DFT results

r²SCAN run on ScFeGa4Al [P4/mmm] finished: maximum local magnetic moment = 2.09 Bohr magnetons, net magnetization = 0.00 T, absolute spin polarisation at the Fermi level = 0.0 %, energy change from FM to the most stable non-FM ordering = -192 meV per magnetic atom
r²SCAN run on TiPtGa [P63/mmc], no spin finished: bulk modulus = 178 GPa
r2SCAN+U+rVV10 run on Fe3Cl7 [P1, triclinic] finished: volume = 22.3 Å3/atom
r2SCAN+rVV10 run on SnBr2 [Pnma] finished: volume = 34.3 Å3/atom
r2SCAN+U run on Li2CrO4 [I-42d, tetragonal], element: Li finished: average Li binding energy at interstitial sites = 2.76 eV/atom, average open-circuit voltage (OCV) for Li insertion = 2.76 V, ΔV/V0 on Li insertion = 6.7 %, lithium uptake in atoms per formula unit = 1, energy above competing phases after full Li insertion = 21 meV/atom
r2SCAN+U run on MnTiO4 [P-42_1m, tetragonal] finished: maximum local magnetic moment = 2.58 Bohr magnetons, net magnetization = 0.00 T
r²SCAN run on Rb5AuSn4 [I-4] finished: ρ = 4.14 g/cm3, energy above the lowest-energy combination of other phases = 39 meV/atom, cohesive energy = 2.35 eV/atom
r²SCAN run on AgTiMoS4 [Imma, orthorhombic], without spin polarization finished: ΔEf = -0.84 eV/atom
r²SCAN run on MnIrP [Pnma, orthorhombic] finished: anisotropy field μ0H_A (self-consistent r2SCAN) = 1.3 T, dimensionless magnetic hardness calculated self-consistently with r²SCAN = 0.80, theoretical maximum BH product from self-consistent r2SCAN calculations = 200 kJ/m³, magnetic polarization (J = μ_0M) from r2SCAN = 1.00 T
r2SCAN+rVV10 run on LiTiCl4 [Fmmm] finished: calculated minimum direct band gap = 0.96 eV
r2SCAN+rVV10 run on Ag2SnGeSe4 [I222] finished: calculated minimum direct band gap = 0.46 eV
r²SCAN run on KBe4AsSe3 [Amm2, orthorhombic] finished: ΔEf = -0.80 eV/atom
r2SCAN+rVV10 run on ordered Hg0.5Cd0.5Te [Pbam, orthorhombic] finished: bulk modulus = 28 GPa
GGA-PBE run on Heusler ScPd2In [Fm-3m, cubic] finished: ΔEf = -0.82 eV/atom
GGA-PBE run on ordered Ga0.5Al1.5O3 [Pc, monoclinic] finished: rigidity modulus = 127.7 GPa, Young's modulus E = 322 GPa
r²SCAN run on CaCd(SeO3)2 [P21/c] finished: ρ = 4.46 g/cm3, cohesive energy = 4.04 eV/atom
r²SCAN run on LaMo4CN4 [P4/mmm, tetragonal], without spin polarization finished: bulk modulus = 236 GPa
HSE06+D3 run on SnP2Se3S3 [R3, rhombohedral] finished: calculated band gap = 1.64 eV
r²SCAN run on Sr2YTaO6 [I4/m, tetragonal] finished: volume = 14.1 Å3/atom; vs experiment: Sr2YTaO6 (P21/c): volume 14.04 Å³/atom (293 K, diffraction)
r²SCAN run on AgAuF6 [R-3, rhombohedral] finished: magnetic moment = 0.00 Bohr magnetons per atom
r²SCAN run on NdMg2Pt3In3 [Amm2, orthorhombic] (remark: 4f moments left out) finished: magnetic moment = 0.00 Bohr magnetons per atom
r2SCANh run on Ra2AcBiO6 [Fm-3m, cubic] finished: volume = 18.3 Å3/atom
GGA-PBE run on rutile PdF2 [P4_2/mnm, tetragonal] finished: magnetic moment = 0.00 Bohr magnetons per atom
the RPA on formation and cohesion (on r2SCAN's orbitals) run on WC-type VN [P-6m2, hexagonal] finished: E_f (RPA) = -1.18 eV/atom; vs experiment: VN (cubic, Fm-3m): formation enthalpy -217 kJ/mol
r²SCAN run on Mn5FeIr4 [I4_1md, tetragonal] finished: calculated band gap = 0.00 eV
r2SCAN+rVV10 run on Cs2Te3 [Cmc21] finished: rigidity modulus = 8 GPa, Young's modulus E = 20 GPa
HSE06 run on NaMgP [P6_3/mmc, hexagonal] finished: magnetic moment = 0.00 Bohr magnetons per atom
GGA-PBE run on C15 TaCo2 [Fd-3m], no spin finished: rigidity modulus = 128 GPa, Young's modulus E = 328 GPa
r²SCAN run on Nb3Mn2FeB3 [Cmcm] finished: cohesive energy = 5.97 eV/atom, density of states at the Fermi level = 0.36 per eV per atom
r²SCAN run on Lu4IrBi2 [I4/mcm, tetragonal] finished: volume = 27.3 Å3/atom
r²SCAN run on Ra2SbSe [I4_1/amd, tetragonal] finished: ρ = 5.82 g/cm3, cohesive energy = 3.47 eV/atom
diffusion Monte Carlo on cohesion (with LDA's fixed nodes) run on ClF2 [P-1] finished: atomisation energy per atom calculated with diffusion QMC = 1.37 eV/atom